Simulation summary

[r2SCAN] NbPdZn2 [P4/mmm]: density of states within about 0.2 eV of the Fermi level = 0.398 states/eV per atom, mean Fermi velocity = 5.448 10⁵ m/s, Drude plasma energy (mean over directions) = 5.343 eV, Drude plasma energy (in the basal plane) = 5.564 eV, Drude plasma energy (along c) = 4.870 eV, resistivity times mean free path, ρλ (mean over directions) = 11.68 10⁻¹⁶ Ω m²
[PET-OMat-S+D3(BJ) (machine-learned potential)] In2Al3GaAs4P2 [No. 8]: volume = 23.7 Å³ per atom
[rVV10] CaZnAsI [No. 166]: electron effective mass = 0.11 electron masses
[WC] Na3AuTe2 [R-3c]: calculated smallest direct gap = 2.172 eV
[PET-OMAD-S (machine-learned potential)] Zr2B [R-3m]: lowest optical phonon at the zone centre (negative if imaginary) = 46.51 cm⁻¹
[PBEsol] Al5P2As2Sb [R3m]: elastic Debye temperature = 394.6 K
[PBEsol] HfTiCN [P-6m2]: density of states within about 0.2 eV of the Fermi level = 0.319 states/eV per atom, shear modulus (Hill average) = 119.3 GPa, Young's modulus (Hill average) = 310.3 GPa, elastic constant C11 = 495.3 GPa, elastic constant C12 = 154.2 GPa, elastic constant C13 = 124.2 GPa
[HISS+SOC] Y6WO12 [No. 148], +3% biaxial strain in the (11-20) plane: calculated band gap = 5.23 eV
[BEEF-vdW] VNbGe4 [No. 12]: volume = 15.8 Å³ per atom
[r2SCAN] Ir6Zn3ZrAl2 [No. 71], +0.75% biaxial strain in the (100) plane: longest distance from Zr to its first shell of neighbours = 3.078 Å, strain normal to the (100) plane = -0.613 %
[r2SCAN+D4] ordered GaTe0.5S0.5 [No. 186]: formation energy = -0.54 eV per atom
[AM05] cubic disodium sulfide: volume = 23.7 Å³ per atom; vs experiment: volume = 23.39 Å³/atom (diffraction)
[PBEsol] NbSiSb [No. 129]: volume = 17.9 Å³ per atom
[HSE06] SrAgPd2Ga [No. 119]: volume = 21.3 Å³ per atom
[r2SCAN+rVV10] MnP-type nickel germanide: volume = 13.1 Å³ per atom; vs experiment: volume = 13.40 Å³/atom (diffraction)
[LDA+SOC] ordered SnSSe0.5Te0.5 [No. 156] (remark: doubtful: it includes the strain energy of another functional's geometry): formation energy = -0.30 eV per atom
[r2SCAN] Sr2AsI [No. 166], -1.5% uniaxial strain along [1-100]: energy relative to the unstrained cell = 1.298 meV/atom, uniaxial stress, positive in tension = -0.762 GPa
[Stillinger-Weber (force field)] Zn4S2SeTe [I-4]: volume = 22.8 Å³ per atom
[r2SCAN] ordered Cd0.75Hg0.25S0.25Te0.75 [No. 156], -1% uniaxial strain along [11-20]: lattice constant a = 4.528 Å, lattice constant c = 14.80 Å, density = 6.062 g/cm³, mean distance to the nearest neighbour = 2.724 Å, shortest distance from Hg to its first shell of neighbours = 2.810 Å, longest distance from Hg to its first shell of neighbours = 2.829 Å
[vdW-DF-cx] WNbS2Se2 [No. 8]: calculated band gap = 0.00 eV
[PET-OMat-S (machine-learned potential)] Na6S2Se [No. 139]: elastic constant C44 = 14.04 GPa, Poisson's ratio (Hill average) = 0.248, longitudinal speed of sound in a polycrystal = 4.545 km/s, transverse speed of sound in a polycrystal = 2.632 km/s, elastic Debye temperature = 298.8 K
[PBEsol+SOC] ordered Hf0.5Ti0.5Ag [No. 99] (remark: doubtful: it includes the strain energy of another functional's geometry): formation energy = -0.10 eV per atom
[PET-OMAD-S (machine-learned potential)] β-zirconium monosilicide [No. 63] (remark: without LO-TO splitting): highest zone-center phonon = 393 cm⁻¹
[AM05] SnTe2 [P-3m1] (remark: doubtful): mean Fermi velocity = 7.129 10⁵ m/s